First-principles data

[DFT-r2SCAN] tetragonal K2MgCl2F2 (space group I4/mmm, tetragonal): volume = 19.4 Å³/atom
[DFT-r2SCAN] tetragonal Ra2InO3Cl (space group P4/nmm, tetragonal): volume = 20.5 Å³/atom
[DFT-r2SCAN] AlBO3 (space group Pna21): volume = 7.7 Å³/atom; vs experimental value: AlBO3 (R-3c): volume = 7.91 Å³/atom (diffraction)
[DFT-r2SCAN] monoclinic NaHSe (sodium hydrogen selenide) (space group Cc, monoclinic): volume = 24.9 Å³/atom